DFT-LDA gives Mn3Co3Pt2 in P4mm, no. 99 ((001) plane strained biaxially by -2%) (remark: not the ground state) a total magnetic moment per atom of 1.8 μB per atom.

DFT-LDA predicts that Pb2AlTaO6 in P4/mmm, no. 123 has a bulk elastic modulus of 204 GPa.

GGA-PBEsol predicts that ScSn3Si4 in Pm-3m, no. 221 ((001) plane strained biaxially by +1.5%) has a DOS within ~0.2 eV of EF of 0.593 states/eV per atom, a strain energy of 4.869 meV atom⁻¹ and a direction-averaged in-plane stress σip (positive for tension) of 2.318 GPa.

As measured, Mn (α-Mn, I-43m) has an ordered moment of 1.9 μB (for Mn, first of four inequivalent Mn sites). DFT-LDA gives manganese metal (Mn) in I4/mmm, no. 139 (remark: doubtful) a DOS within ~0.4 eV of EF of 1.407 states/eV per atom and a maximum local spin moment of 0.000 μB.

r2SCAN meta-GGA gives SnWO5 in Pm, no. 6 a ΔEf of -1.9 eV atom⁻¹.

As measured, unstrained TlScS2 (P63/mmc) has a band gap of 1.51 eV (optical). DFT-LDA gives TlScS2 in P63/mmc, no. 194 ((0001) plane strained biaxially by -1%) a computed band gap of 0.6 eV.

HSE06@PBE gives InGaAlP3 in Cm, no. 8 a computed band gap of 2.2 eV.

r2SCAN meta-GGA gives Ca2WTeO8 in I-4 (-3% biaxial strain in the (100) plane, other dimensions held) a computed band gap of 3.7 eV.

When unstrained InN (wurtzite, P63mc) is measured, the band gap is 0.7 eV (298 K, approximate). HSEsol predicts that indium(III) nitride (InN) (ε_[0001] = -1.5%, uniaxial) (remark: doubtful: the step to a band edge, which was taken from another method's bands, may not hold here) has a computed band gap of 0.7 eV.

DFT-LDA gives AuCrS2 in R-3m, no. 166 a total magnetic moment per atom of 0.0 μB per atom.

r2SCAN meta-GGA gives LaAl2BiO6 in R32 an electron effective mass m* of 0.33 m_e.

GGA-PBEsol predicts that CaSrTi2O6 in Pmm2, no. 25 ((001) plane strained biaxially by -1.5%) (remark: doubtful) has a hole effective mass (harmonic mean over directions) of 1.367 m_e.

r2SCAN meta-GGA gives Sc4InN5 in Immm, no. 71 (+2.4% strain along the [001] axis, no transverse cell relaxation) a mean nearest-neighbor separation of 2.260 Å, a distance from nitrogen to the closest atom in its first coordination shell of 2.242 Å and a distance from N to its farthest first-shell neighbor of 2.361 Å.

Stillinger-Weber (force field) predicts that HgZnS2 in R3m, no. 160 (remark: without LO-TO splitting) has a maximum zone-center phonon frequency (no LO-TO splitting) of 450 cm^-1.

PET-OMAD-S (machine-learned potential) predicts that Cd3PBi in Pmm2, no. 25 has a ΔEf of 0.1 eV atom⁻¹.

WC predicts that Co in Fm-3m (no spin) (remark: doubtful: it includes the strain energy of another functional's geometry) has a total energy with respect to the ferromagnetically initialised solution of 177.8 meV per Co atom.